DFT results

Ir3Pt intermetallic in P63/mmc, (0001) surface plane, 9.0 Å film by DFT (PBEsol) -> work function 5.66 eV
NiCu2Al3 in P-3m1, (10-10) surface, 7.1 Å film by optB86b-vdW -> work function 4.44 eV
AsGe5P5Si, point defect S_P (site 2 of 5) in a sheet, 10% S by r2SCAN meta-GGA (remark: doubtful) -> work function 4.04 eV
MnP-type WP in Pnma, (100) surface, 5.8 Å film by DFT (PBE) -> work function 5.02 eV
TiCoNiAl in P4mm, (110) surface, 6.2 Å film by DFT (PBE) -> work function 4.07 eV
(100) SiTeZr surface in P4/nmm, 9.3 Å film by DFT (PBE) -> work function 4.32 eV
calcium cobalt arsenide CaCo2As2, (101)-oriented slab, about 11 Å thick (on the ordered crystal's own axes) by r2SCAN meta-GGA (remark: doubtful) -> work function 4.51 eV
(100) AsNbSi surface in P4/nmm, 10.4 Å film by DFT (PBEsol) -> work function 4.52 eV
zirconium tantalum niobium nitride ZrTaNb2N4 in P3m1, (11-20) surface plane, 6.0 Å film by DFT (PBEsol) -> work function 3.89 eV
Ca, (110)-oriented slab, about 10 Å thick by r2SCAN meta-GGA -> work function 2.89 eV
(111) face-centered cubic Pd surface, 11.2 Å film by DFT (PBEsol) -> work function 5.37 eV; vs measured: work function = 5.16 eV (single crystal, (111) face)
S2Se4Sn3, point defect Fe_Sn (next to 3 S and 3 Se) in a sheet, 1 in 9 by DFT (PBE) -> work function 5.87 eV
InGa2AlSb4 in R3m, (11-20) surface, 6.6 Å film by DFT (PBEsol) (remark: doubtful) -> work function 4.69 eV
nickel arsenide NiAs, (11-20)-oriented slab, about 7 Å thick by DFT (PBE) -> work function 4.90 eV
GeS2Sb2Te2, point defect Sn_Sb (site 1 of 2) in a sheet, 12.5% Sn by r2SCAN meta-GGA (remark: doubtful) -> work function 5.05 eV
(010) GeRh2Si surface in Pmc21, 6.4 Å film by DFT (PBE) -> work function 4.21 eV
WMo2 intermetallic in I4/mmm, (110) surface plane, 11.1 Å film by DFT (PBEsol) -> work function 4.67 eV
osbornite (NTi), (001) surface plane, 12.8 Å film by PBE+rVV10L -> work function 3.02 eV; vs measured: NTi (Fm-3m): work function = 3.74 eV (approximate value)
IrO2 in P42/mnm, (100) surface, 9.1 Å film by DFT-LDA -> work function 6.24 eV
(010) MoPt2-type Ni2V surface, 3.5 Å film by DFT-LDA -> work function 4.56 eV
(100) B11 CuTi surface, 9.4 Å film by SCAN -> work function 3.65 eV
(010) CN2NbTa2 surface in Amm2, 18.5 Å film by DFT (PBE) -> work function 4.46 eV
tungsten zirconium molybdenum selenide W2ZrMoSe8, 2D slab by DFT (PBEsol) -> work function 5.43 eV
TiAl in P-6m2, (11-20) surface, 8.5 Å film by DFT (PBE) -> work function 3.43 eV
TiGe2 in Immm, (010) surface, 3.5 Å film by DFT (PBE) -> work function 4.58 eV
(111) alpha-W surface, 14.6 Å film by r²SCAN+rVV10 -> work function 4.36 eV; vs measured: work function = 4.38 eV ((111) face, thermionic)
Ga, (0001)-oriented slab, about 12 Å thick, with In for the outermost Ga by DFT (PBEsol) -> work function 4.27 eV
molybdenum nitride MoN in P63/mmc, (10-10) surface plane, 4.9 Å film by DFT (PBEsol) -> work function 4.57 eV; vs measured: MoN (phase not stated): work function = 5.33 eV (capacitor top electrode material)
platinum nickel telluride PtNiTe2 in P-3m1, (10-10) surface plane, 3.6 Å film by optB88-vdW (remark: doubtful) -> work function 4.46 eV
(110) Nb surface in Im-3m, 9.2 Å film by optB86b-vdW -> work function 4.70 eV; vs measured: work function = 4.63 eV ((110) face)
hafnium zirconium carbide HfZrC2 in R-3m, (11-20) surface plane, 6.6 Å film by DFT (PBE) -> work function 3.18 eV
PbGeCTe in P3m1, sheet, 3 layers by rev-vdW-DF2 (remark: doubtful) -> work function 4.32 eV